DFT results

Task: estimate the r²SCAN result for the (110) surface of AlN (F-43m) (7.7 Å film).
Answer: calculated direct gap Eg,dir 3.251 eV
In the lab, AlN (F-43m) shows a smallest direct gap of 5.93 eV (film, spectroscopic ellipsometry).

Task: estimate the PBE+rVV10L result for a two-dimensional (2D) nanosheet of brucite MgH2O2 (P-3m1) (2 ML).
Answer: IP 4.5 eV

Q: What does r²SCAN+D3(BJ) give for Bi2InSbTe6 (Pm) (remark: doubtful)?
A: The hole conductivity effective mass (directional harmonic mean) is 0.232 m_0.

Q: What does MS2 give for neutral oxygen at an interstitial site in NiAs-type PtSn (P63/mmc) (32-atom supercell, Sn-rich conditions) (remark: doubtful: it includes the strain energy of another functional's geometry)?
A: The E_form is -0.3 eV.

Q: What does PBEsol give for AgInBi(100) surface (Imm2) (film thickness 8.0 Å)?
A: The work function Φ is 4.1 eV.

Task: estimate the HSE06@PBE result for Ga6P3Sb2As(100) surface (C2) (film thickness 18.4 Å).
Answer: IP 5.2 eV

Q: What does r²SCAN+rVV10 give for indium substituting for hafnium in HfSiO4 (I41/amd) (on 1 of 6 sublattice sites) (remark: doubtful: the moment doesn't fit the electron count, so bands are partly filled on this k-mesh)?
A: The total spin moment per cell is 0.698 μB and the largest on-site spin moment is 0.047 μB.

Task: estimate the PET-OMAD-S (machine-learned potential) result for B2 MgAu(110) surface (Pm-3m) (film thickness 6.9 Å).
Answer: surface energy 0.9 J/m2

Q: What does PBE+D3(BJ) give for the neutral platinum self-interstitial in SnPt2S6 (P-3m1) (36-atom simulation cell)?
A: The largest displacement of a host atom is 0.486 Å.

Task: estimate the PBEsol result for a slab model of the (001) surface of PdSi (ca. 12 Å thick).
Answer: work function Φ 4.6 eV

Q: What does PBE give for iron substituting for copper in θ-Al2Cu (on 1 of 8 sublattice sites) (remark: doubtful: it includes the strain energy of another functional's geometry)?
A: The ΔE_sub is -0.1 eV.

Q: What does PBEsol+D3(BJ) give for MgGaN(100) surface (P4/nmm) (film thickness 6.3 Å)?
A: The work function Φ is 3.7 eV.

Task: estimate the SevenNet-0 (machine-learned potential) result for CuO(101) surface (P42/mmc) (film thickness 10.3 Å).
Answer: surface energy 0.6 J/m2

Task: estimate the PBE0@PBE result for β-Ge3N4(0001) surface (film thickness 4.6 Å).
Answer: calculated direct gap Eg,dir 2.356 eV

Q: What does PET-OMAD-S (machine-learned potential) give for Hf4C3N (Pm-3m)?
A: The compression modulus is 240 GPa.

Q: What does SevenNet-0 (machine-learned potential) give for lead substituting for tantalum in HfTaMoSi6 (P2) (on 1 of 4 sublattice sites)?
A: The ΔE_sub is 4.1 eV.